ScRh4Ga3 [R-3m]
functional: DFT-PBEsol
calculated VBM–CBM gap: 0.0 eV

In3AsS2 [Immm], (001) surface, 11.9-Å-thick slab
functional: hybrid DFT (HSE06)
calculated VBM–CBM gap: 0.0 eV

MgPrPtIn3 [Pmma]
functional: DFT (r2SCAN)
calculated VBM–CBM gap: 0.0 eV

LiNbIrAl [F-43m]
functional: rev-vdW-DF2
remark: doubtful: the gap is so narrow that the bands may be crossed or inverted
calculated VBM–CBM gap: 0.1 eV

BaSrCrO4 [P2_1/m]
functional: HISS
calculated VBM–CBM gap: 4.4 eV

SnZnO2 [Pm], (010) surface, 15.3-Å-thick slab
functional: hybrid DFT (HSE06)
calculated VBM–CBM gap: 1.8 eV

CdAs2 [P4_12_12]
functional: hybrid DFT (HSE06)
calculated VBM–CBM gap: 1.5 eV
experiment: CdAs2 (I4122): band gap = 1.0 eV (approximate value, crystalline)

AgPd3Zn2Si4 [C2]
functional: HSE12
calculated VBM–CBM gap: 0.0 eV

1T-TiS2, 2D form, 3-layer stack
functional: MS2
calculated VBM–CBM gap: 0.3 eV
experiment: TiS2 (P-3m1): band gap = 1.0 eV (film, 1 layer, ARPES)

HfNi6Si6 [P6/mmm]
functional: hybrid DFT (HSE06)
calculated VBM–CBM gap: 0.0 eV

TaMoB, (001) thin film, about 8 Å thick, orientation given in the ordered crystal's axes, with nickel in place of the outermost molybdenum
functional: DFT-PBEsol
calculated VBM–CBM gap: 0.0 eV

FePd5 [Cmmm], (010) surface, 22.9 Å film
functional: hybrid DFT (HSE06)
calculated VBM–CBM gap: 0.0 eV